Calculated properties

LiMg [P-3m1], periodic 2/2 multilayer by PBEsol → volumetric mass density 1.221 g/cc, cell length a 3.119 angstrom, c-axis lattice parameter 10.09 angstrom, mean Mg–neighbor distance (12 nearest neighbors) 3.122 angstrom
IrCoSi2 [Pmc2_1] by PBE → volumetric mass density 9.888 g/cc, nearest-neighbor distance averaged over all atoms 2.310 angstrom, cell length a 3.025 angstrom, cell length b 6.214 angstrom, c-axis lattice parameter 5.492 angstrom, mean Ir–neighbor distance (10 nearest neighbors) 2.641 angstrom
MnFeS2O8 [Amm2], periodic 2/2 multilayer by PBE → volumetric mass density 3.395 g/cc, nearest-neighbor distance averaged over all atoms 1.588 angstrom, cell length a 13.60 angstrom, cell length b 5.340 angstrom, c-axis lattice parameter 8.162 angstrom, mean Mn–neighbor distance (6 nearest neighbors) 2.218 angstrom
TiSnSe2S2 [P3m1], 4 + 4 superlattice by PBE+D3(BJ) → volumetric mass density 4.875 g/cc, nearest-neighbor distance averaged over all atoms 2.559 angstrom, cell length a 3.604 angstrom, c-axis lattice parameter 23.54 angstrom, mean S–neighbor distance (3 nearest neighbors) 2.517 angstrom, mean Se–neighbor distance (3 nearest neighbors) 2.618 angstrom
K2SeBr3Cl3 [R3m], 1 + 1 superlattice by r2SCAN → volumetric mass density 3.132 g/cc, nearest-neighbor distance averaged over all atoms 2.726 angstrom, cell length a 7.250 angstrom, c-axis lattice parameter 17.59 angstrom, mean nearest-neighbour distance of Br 2.556 angstrom, mean nearest-neighbour distance of Cl 2.429 angstrom
Sn2SiGeC4 [P3m1], periodic 2/2 multilayer by PBE → volumetric mass density 5.793 g/cc, nearest-neighbor distance averaged over all atoms 2.005 angstrom, cell length a 3.385 angstrom, c-axis lattice parameter 22.31 angstrom, mean Si–neighbor distance (4 nearest neighbors) 1.996 angstrom, mean Ge–neighbor distance (4 nearest neighbors) 2.037 angstrom
MoWSi4 [Pmmn], periodic 2/2 multilayer by PBEsol → volumetric mass density 8.120 g/cc, nearest-neighbor distance averaged over all atoms 2.592 angstrom, cell length a 3.200 angstrom, cell length b 7.826 angstrom, c-axis lattice parameter 6.405 angstrom, mean Mo–neighbor distance (10 nearest neighbors) 2.608 angstrom
FeNiB2 [Pmc2_1], periodic 1/1 multilayer by PBEsol → volumetric mass density 7.363 g/cc, nearest-neighbor distance averaged over all atoms 1.950 angstrom, cell length a 3.039 angstrom, cell length b 3.902 angstrom, c-axis lattice parameter 5.179 angstrom, mean Fe–neighbor distance (7 nearest neighbors) 2.103 angstrom
HfNbSi2C4 [P3m1], periodic 1/1 multilayer by PBEsol → volumetric mass density 6.205 g/cc, nearest-neighbor distance averaged over all atoms 1.951 angstrom, cell length a 3.266 angstrom, c-axis lattice parameter 10.88 angstrom, mean Hf–neighbor distance (4 nearest neighbors) 2.120 angstrom, mean Nb–neighbor distance (4 nearest neighbors) 2.067 angstrom
ScInN2 [P3m1], periodic 4/4 multilayer by PBEsol → volumetric mass density 5.429 g/cc, nearest-neighbor distance averaged over all atoms 2.111 angstrom, cell length a 3.615 angstrom, mean In–neighbor distance (4 nearest neighbors) 2.167 angstrom, mean Sc–neighbor distance (4 nearest neighbors) 2.100 angstrom
Ti4Ag2LiCu [P4mm], periodic 2/2 multilayer by PBE → volumetric mass density 5.925 g/cc, nearest-neighbor distance averaged over all atoms 2.759 angstrom, cell length a 2.898 angstrom, c-axis lattice parameter 31.89 angstrom, mean Cu–neighbor distance (14 nearest neighbors) 2.933 angstrom, mean Li–neighbor distance (14 nearest neighbors) 3.104 angstrom
InGaAl2O6 [Pm], 2 + 2 superlattice by PBEsol → volumetric mass density 5.177 g/cc, nearest-neighbor distance averaged over all atoms 1.866 angstrom, cell length a 5.982 angstrom, cell length b 3.047 angstrom, c-axis lattice parameter 12.14 angstrom, lattice angle β of the conventional cell 104.1 °
InGaSbBi [R3m], periodic 4/4 multilayer by PBEsol → volumetric mass density 6.418 g/cc, nearest-neighbor distance averaged over all atoms 2.759 angstrom, cell length a 4.587 angstrom, c-axis lattice parameter 87.80 angstrom, mean In–neighbor distance (4 nearest neighbors) 2.843 angstrom, mean Ga–neighbor distance (4 nearest neighbors) 2.738 angstrom
CuAuAgIn [P4/mmm], periodic 1/1 multilayer by PBEsol → volumetric mass density 12.16 g/cc, nearest-neighbor distance averaged over all atoms 2.749 angstrom, cell length a 4.207 angstrom, c-axis lattice parameter 7.457 angstrom, mean Au–neighbor distance (12 nearest neighbors) 2.937 angstrom, mean Cu–neighbor distance (12 nearest neighbors) 2.797 angstrom
Ge2SiCAs4O2 [P1], periodic 2/2 multilayer by PBEsol → volumetric mass density 4.668 g/cc, nearest-neighbor distance averaged over all atoms 1.853 angstrom, cell length a 5.930 angstrom, cell length b 5.946 angstrom, c-axis lattice parameter 11.84 angstrom, mean nearest-neighbour distance of Si 1.650 angstrom
SiGeN2O [Cm], 2 + 2 superlattice by LDA → volumetric mass density 3.820 g/cc, nearest-neighbor distance averaged over all atoms 1.719 angstrom, cell length a 5.594 angstrom, cell length b 9.053 angstrom, c-axis lattice parameter 9.938 angstrom, lattice angle β of the conventional cell 90.09 °
Fe4CoNiPt2 [Pmmm], periodic 1/1 multilayer by PBEsol → volumetric mass density 12.47 g/cc, nearest-neighbor distance averaged over all atoms 2.490 angstrom, cell length a 2.621 angstrom, cell length b 3.578 angstrom, c-axis lattice parameter 10.38 angstrom, mean Co–neighbor distance (12 nearest neighbors) 2.551 angstrom
PdCo4 [C2/m] by PBEsol → volumetric mass density 9.995 g/cc, nearest-neighbor distance averaged over all atoms 2.425 angstrom, cell length a 8.368 angstrom, cell length b 2.544 angstrom, c-axis lattice parameter 6.193 angstrom, lattice angle β of the conventional cell 120.4 °
LaCo2Ge2 [I4/mmm] by PBE → volumetric mass density 7.737 g/cc, nearest-neighbor distance averaged over all atoms 2.528 angstrom, cell length a 4.065 angstrom, c-axis lattice parameter 10.44 angstrom, mean Co–neighbor distance (4 nearest neighbors) 2.359 angstrom; vs experimental value: a = 4.11, c = 10.26 Å (powder X-ray diffraction)
ZnO [P4/nmm] by PBE+D3(BJ) → volumetric mass density 5.036 g/cc, nearest-neighbor distance averaged over all atoms 2.015 angstrom, cell length a 3.979 angstrom, c-axis lattice parameter 3.389 angstrom, mean Zn–neighbor distance (4 nearest neighbors) 2.015 angstrom; vs experimental value: ZnO (hexagonal, P63mc): density 5.7 g/cm³ (293 K)
TiSeS [P3m1], periodic 3/3 multilayer by r2SCAN+D3(BJ) → volumetric mass density 4.312 g/cc, nearest-neighbor distance averaged over all atoms 2.473 angstrom, cell length a 3.466 angstrom, c-axis lattice parameter 17.64 angstrom, mean Se–neighbor distance (3 nearest neighbors) 2.540 angstrom, mean S–neighbor distance (3 nearest neighbors) 2.423 angstrom
HfZr2MoC2N2 [Cm], periodic 1/1 multilayer by r2SCAN → volumetric mass density 8.545 g/cc, nearest-neighbor distance averaged over all atoms 2.241 angstrom, cell length a 12.47 angstrom, cell length b 3.191 angstrom, c-axis lattice parameter 5.542 angstrom, lattice angle β of the conventional cell 116.2 °
Gd2LaYO6 [P3m1], periodic 2/2 multilayer by PBEsol → volumetric mass density 7.445 g/cc, nearest-neighbor distance averaged over all atoms 2.318 angstrom, cell length a 3.743 angstrom, c-axis lattice parameter 23.47 angstrom, mean La–neighbor distance (7 nearest neighbors) 2.465 angstrom, mean Y–neighbor distance (7 nearest neighbors) 2.379 angstrom
TaWN [R3m], 1 + 1 superlattice by LDA → volumetric mass density 17.10 g/cc, nearest-neighbor distance averaged over all atoms 2.139 angstrom, cell length a 2.893 angstrom, c-axis lattice parameter 15.22 angstrom, mean Ta–neighbor distance (3 nearest neighbors) 2.171 angstrom, mean W–neighbor distance (3 nearest neighbors) 2.123 angstrom
NiPtAg2Cu4 [P4/mmm], periodic 2/2 multilayer by PBEsol → volumetric mass density 11.57 g/cc, nearest-neighbor distance averaged over all atoms 2.552 angstrom, cell length a 4.264 angstrom, c-axis lattice parameter 11.42 angstrom, mean Pt–neighbor distance (14 nearest neighbors) 2.762 angstrom, mean Ni–neighbor distance (14 nearest neighbors) 2.709 angstrom
Ag2O [Fm-3m] by PBEsol → volumetric mass density 8.492 g/cc, nearest-neighbor distance averaged over all atoms 2.451 angstrom, cell length a 5.659 angstrom, mean Ag–neighbor distance (4 nearest neighbors) 2.451 angstrom; vs experimental value: Ag2O (Pn-3m): density 7.14 g/cm³ (298 K)
TaInSeS [Pmc2_1], periodic 2/2 multilayer by PBEsol → volumetric mass density 7.780 g/cc, nearest-neighbor distance averaged over all atoms 2.590 angstrom, cell length a 9.013 angstrom, cell length b 6.675 angstrom, c-axis lattice parameter 5.773 angstrom, mean S–neighbor distance (3 nearest neighbors) 2.454 angstrom
Ga2SbAs [Pmm2], periodic 3/3 multilayer by PBE → volumetric mass density 5.189 g/cc, nearest-neighbor distance averaged over all atoms 2.556 angstrom, cell length a 4.241 angstrom, cell length b 12.76 angstrom, c-axis lattice parameter 5.961 angstrom, mean Sb–neighbor distance (4 nearest neighbors) 2.660 angstrom
YAuZn [I4mm] by PBEsol → volumetric mass density 9.864 g/cc, nearest-neighbor distance averaged over all atoms 2.880 angstrom, cell length a 3.567 angstrom, c-axis lattice parameter 9.293 angstrom, mean Au–neighbor distance (14 nearest neighbors) 3.145 angstrom
HfZrTi2N2 [P2_1], periodic 2/2 multilayer by PBE → volumetric mass density 7.687 g/cc, nearest-neighbor distance averaged over all atoms 2.149 angstrom, cell length a 5.215 angstrom, cell length b 5.150 angstrom, c-axis lattice parameter 6.329 angstrom, lattice angle β of the conventional cell 90.01 °
PbHgSe2 [P3m1] by PBEsol → volumetric mass density 7.036 g/cc, nearest-neighbor distance averaged over all atoms 2.723 angstrom, cell length a 4.348 angstrom, c-axis lattice parameter 8.154 angstrom, mean Pb–neighbor distance (4 nearest neighbors) 2.953 angstrom
Ge2N2O [Cmc2_1] by LDA → volumetric mass density 4.609 g/cc, nearest-neighbor distance averaged over all atoms 1.789 angstrom, cell length a 9.296 angstrom, cell length b 5.751 angstrom, c-axis lattice parameter 5.102 angstrom, mean Ge–neighbor distance (4 nearest neighbors) 1.813 angstrom; vs experimental value: a = 9.312, b = 5.755, c = 5.105 Å (diffraction, on the paper's own axes)